crystal, symmetry, case, functional, remark, result, observed
Na2CN, #160, -, r2SCAN+rVV10, -, volume 21.5 Å^3/atom, -
Li4La3Cu, #123, -, r²SCAN, -, calculated band gap 0.00 eV, -
LiSn, P2/m, -, r²SCAN, -, "integrated solar absorptance A_sol of an optically flat surface 25 %; negative of the ratio of the real to the imaginary part of the permittivity at 800 nm 1.08; R(800 nm) 71 %; daylight transmittance at a film thickness of 10 nm 21 %; 800 nm reflectivity contrast between light polarizations 44 points; principal plasma energy ratio ħω_p,mid/ħω_p,max 0.84", -
KNb3S6, P21/m, -, r²SCAN, -, volume 24.1 Å^3/atom, -
Re2Al, #139, -, r2SCAN+rVV10, -, volume 14.1 Å^3/atom, -
CaTc2Si2, I4/mmm, -, GGA-PBEsol, -, ρ(300 K) 74.7 micro-ohm cm, -
Zr3Ge, #223, -, GGA-PBEsol, -, calculated band gap 0.00 eV, "Zr3Ge (tP32 (Ti3P), P42/n): band gap = 0 eV (a metal, no gap)"
Na2SrZnSb2, #26, -, HSE06, -, calculated band gap 0.63 eV, -
La3AlO6, Cmc21, -, r²SCAN, -, hydrostatic charge constant (dh) 2.9 pC/N; lowest principal piezoelectric d coefficient (E ∥ polar axis) -1.0 pC/N; maximum shear piezoelectric coefficient 4.2 pC/N; largest squared coupling factor of the thickness-shear mode 0.5 %, -
InGeCl3, #160, -, r2SCAN+rVV10, -, net spin moment 0.00 Bohr magnetons per atom, -
SrRu2P2, #139, -, "PBEsol, at 300 K with vibrations", -, vibrationally corrected PBEsol equilibrium volume at room temperature 17.93 Å^3/atom, -
FeSbSe, #14, -, r²SCAN, -, formation energy per atom -0.14 eV/atom, -
strontia, #194, -, r2SCAN+rVV10, -, ρ 5.09 g/cm³; energy above the lowest-energy combination of other phases 32 meV/atom; cohesion energy 5.41 eV/atom, "SrO (Fm-3m): cohesive energy = 5.205 eV per atom; SrO (rock-salt, Fm-3m): density = 5.1 g/cm³"
ordered Ta0.5Nb0.5O2Cl, #11, start: r²SCAN, G0W0@r2SCAN, -, minimum direct band gap Eg (G0W0 on r2SCAN) 3.86 eV; r2SCAN-based G0W0 direct–fundamental gap difference 0.00 eV, -
LaBi2O6, #162, -, r²SCAN, -, volume 16.0 Å^3/atom, -
LaRh2Si, #63, -, "r2SCAN, from the Fermi surface", -, mean plasma energy ħω_p 3.21 eV, -
ThPb, Fm-3m, -, r²SCAN, -, ρ 10.71 g/cm³; energy above the lowest-energy combination of other phases -2 meV/atom; cohesion energy 4.86 eV/atom; DOS(EF) 0.24 per eV per atom, "ThPb (tetragonal, related to α-ThSi2, I41/amd): density = 12.51 g/cm³ (X-ray density, X-ray powder diffraction)"
hydrated lime, #166, -, HSE06, -, calculated direct band gap 5.90 eV, -
RhHg2, #123, -, r²SCAN, -, volume 21.2 Å^3/atom, volume = 20.70 Å³/atom (diffraction)
Ho2MgTiO6, #11, -, HSE06, 4f levels left out, calculated band gap 4.82 eV, -
Sr3ThAuAs3, Pm-3m, -, r²SCAN, -, ρ 6.33 g/cm³; energy above the lowest-energy combination of other phases 72 meV/atom; cohesion energy 4.23 eV/atom, -
LiYS2, #166, -, HSE06, -, calculated direct band gap 4.01 eV; ρ 3.28 g/cm³; energy above the lowest-energy combination of other phases -37 meV/atom, -
platinum dibismuthide, #225, -, r²SCAN, -, "electrical resistivity due to phonon scattering at room temperature in the direction of highest conductivity, calculated with r²SCAN 11.80 micro-ohm cm; resistivity ratio of the least conductive to the most conductive direction at the r2SCAN level 1; electrical resistivity due to phonon scattering at 77 K, calculated with Ziman's formula and the r2SCAN functional 2.62 micro-ohm cm; r2SCAN phonon-limited TCR at room temperature 0.341 % per K; Drude relaxation time at room temperature (r2SCAN) 12.1 fs; r2SCAN plasma frequency 5.86 eV", -
Ti2O3F, #12, -, r2SCAN+rVV10, -, formation energy per atom -3.33 eV/atom, -
La3Ga, #63, -, GGA-PBE, -, net spin moment 0.00 Bohr magnetons per atom, -
SrRhAs, #198, -, r²SCAN, -, ρ(300 K) 51.0 micro-ohm cm, -
2H-LiNbSe2, -, -, r2SCAN+D4, -, volume 18.0 Å^3/atom, -
KCuThS3, #63, -, "r2SCAN, of the electrons alone, at long wavelengths", -, RI 2.270; birefringence δ 0.484, -
SrCaCdSb2, Cmc21, -, HSE06, -, calculated band gap 0.83 eV, -
MgAuGa, F-43m, -, r²SCAN, -, ρ 8.13 g/cm³; energy above the lowest-energy combination of other phases 21 meV/atom; cohesion energy 3.08 eV/atom; DOS(EF) 0.37 per eV per atom, -
K3BP2, #14, -, r2SCAN+rVV10, -, net spin moment 0.00 Bohr magnetons per atom, -
LuMgPdIn4, #123, -, "phonons alone in PBEsol, at 300 K", -, electronic mean free path ℓ at room temperature 14.0 nm, -